Simulation summary

1. ordered Ga₀.₂₅Al₀.₇₅N (space group R3m, #160), +1% biaxial strain in the (0001) plane: hybrid DFT (HSE06) calculated smallest direct gap 4.394 eV; vs measured: Ga0.25Al0.75N (alloy, wurtzite, P63mc): band gap = 5.25 eV (film, 300 K, deep-UV photoluminescence)
2. Nb3C2 (space group P-3m1): DFT (r2SCAN) electronic DOS in a window of about ±0.2 eV centered on the Fermi energy 0.515 states/eV per atom, Drude ħω_p (rms average over x, y and z) 4.286 eV, basal-plane Drude plasma energy ħω_p 4.719 eV, intraband plasma frequency ω_p (E ∥ c) 3.251 eV, product of resistivity and electron mean free path, averaged over directions 12.53 10⁻¹⁶ Ω m², in-plane ρλ product 10.78 10⁻¹⁶ Ω m²
3. Fr₃AtI₂Br₃Cl₃ (space group Cm, #8): DFT (r2SCAN) highest phonon frequency at q = 0 for the cell used in the calculation 234.7 cm⁻¹, formation energy referenced to the R3m phases of FrIBrCl and FrAtBrCl 0.095 meV atom⁻¹
4. SrCaMgPBi (space group Cmc21): hybrid DFT (HSE06) atomic volume 29 Å³ per atom
5. ZnTaF6 (space group P312): MACE-MPA-0 (machine-learned potential) Hill shear modulus 9.07 GPa, Hill-averaged Young's modulus 23.59 GPa, c11 34.15 GPa, c12 9.49 GPa, c13 9.11 GPa, c33 56.89 GPa
6. HfTe₂ (space group P6₃mc, #186): rev-vdW-DF2 (remark: without LO-TO splitting) highest optical phonon frequency at Γ 181 cm⁻¹
7. ordered Sn₀.₅Ge₀.₅O₂ (space group I4̄m2, #119), +2% biaxial strain in the (001) plane, other dimensions held: r²SCAN0 calculated smallest direct gap 4.538 eV
8. Sc₅RuAl₄ (space group P4/mmm, #123): PET-MAD-S 1.6 (machine-learned potential) atomic volume 19 Å³ per atom
9. Y₆Pd₂Li₃Ag (space group I4mm, #107): DFT (LDA) (remark: doubtful: it includes the strain energy of another functional's geometry) enthalpy of formation -0.3 eV per atom
10. BeCu₂GeSe₃S (space group Cm, #8): hybrid DFT (HSE06) conduction-band effective mass 0.31 m0
11. CaB₂SnO₆ (space group R3̄c, #167): DFT-PBEsol lowest Γ-point phonon frequency excluding acoustic modes (imaginary reported as negative) 59.79 cm⁻¹
12. K2ThCu2S4 (space group C2/m), +1.5% biaxial strain in the (100) plane: DFT (r2SCAN) atomic volume 24 Å³ per atom
13. Nb₃Co₂Cu (space group P3̄m1, #164), +2% uniaxial strain along [11-20], other dimensions held: MACE-MPA-0 (machine-learned potential) (remark: without LO-TO splitting) highest optical phonon frequency at Γ 242 cm⁻¹
14. CdI2-type SiS2 (space group P-3m1): r²SCAN+D4 energy per atom referenced to the I4̄2d structure 102.0 meV atom⁻¹
15. CaIn₂Ge₂ (space group P3̄m1, #164): DFT-PBEsol (remark: without LO-TO splitting) highest optical phonon frequency at Γ 189 cm⁻¹
16. PbZn3TeSeS2 (space group Pm): hybrid DFT (HSE06) atomic volume 26 Å³ per atom
17. Hf2N2S (space group Immm): DFT-PBEsol unit-cell edge length a 3.491 Å, lattice parameter b 4.123 Å, c-axis lattice parameter 11.37 Å, mass density 8.459 g/cc, average nearest-neighbor distance ⟨d_NN⟩ 2.221 Å, minimum first-shell distance around Hf 2.117 Å
18. CdMgS2 (space group Pmn21), -1.2% uniaxial strain along [001]: DFT-PBEsol atomic volume 24 Å³ per atom
19. Au₆BSn₂ (space group Fm3̄m, #225): PET-OMat-S (machine-learned potential) Hill shear modulus 6.04 GPa, Hill-averaged Young's modulus 17.78 GPa, c11 126.0 GPa, c12 96.78 GPa, c44 3.02 GPa, Poisson's ratio (Hill) 0.472
20. In₂B₂PAs₃ (space group Cm, #8): hybrid DFT (HSE06) enthalpy of formation 0.1 eV per atom
21. ordered HgS₀.₂₅Se₀.₇₅ (space group P4̄3m, #215): DFT (r2SCAN) atomic volume 29 Å³ per atom
22. YAgSn (space group F4̄3m, #216): DFT-PBEsol Drude ħω_p (rms average over x, y and z) 1.527 eV, product of resistivity and electron mean free path, averaged over directions 83.25 10⁻¹⁶ Ω m², Poisson's ratio (Hill) 0.290, longitudinal wave speed c_L in a polycrystal 4.281 km s⁻¹, transverse elastic wave velocity in the polycrystal 2.327 km s⁻¹, Debye temperature derived from elastic moduli 266.4 K
23. BaMg₂As₂O₈ (space group R3̄, #148): DFT (LDA) average high-frequency dielectric constant 3.164, zero-frequency electronic refractive index (directional average) 1.779, optical birefringence (extraordinary minus ordinary) -0.017
24. H₃SBr (space group R3m, #160): rVV10 lowest Γ-point phonon frequency excluding acoustic modes (imaginary reported as negative) 120.7 cm⁻¹
25. Ta₂Si₃C₅ (space group P3m1, #156): DFT (r2SCAN) lowest Γ-point phonon frequency excluding acoustic modes (imaginary reported as negative) 62.61 cm⁻¹
26. Pb₂AlTaO₆ (space group Fm3̄m, #225): DFT-PBEsol (remark: without LO-TO splitting) highest optical phonon frequency at Γ 826 cm⁻¹
27. TaZn₅ (space group P6̄2m, #189), on the lattice of TaAu5: DFT (r2SCAN) product of resistivity and electron mean free path along the c direction 7.003 10⁻¹⁶ Ω m²
28. NaSbW₂O₈ (space group I4̄, #82): DFT (r2SCAN) enthalpy of formation -2.1 eV per atom
29. HgIn2TeSe3 (space group Cm): DFT (r2SCAN) (remark: doubtful) harmonic average of the effective mass of holes over crystal directions 0.269 m0
30. V₅Fe (space group Cmmm, #65): DFT (LDA) electronic DOS in a window of about ±0.2 eV centered on the Fermi energy 1.003 states/eV per atom
31. Cd₂ZnTe₃ (space group P3m1, #156), +1% biaxial strain in the (0001) plane: hybrid DFT (HSE06) (remark: without LO-TO splitting) highest optical phonon frequency at Γ 177 cm⁻¹
32. V₂MoSi (space group P4₂/mmc, #131): LDA+SOC (remark: doubtful: it includes the strain energy of another functional's geometry) enthalpy of formation -0.5 eV per atom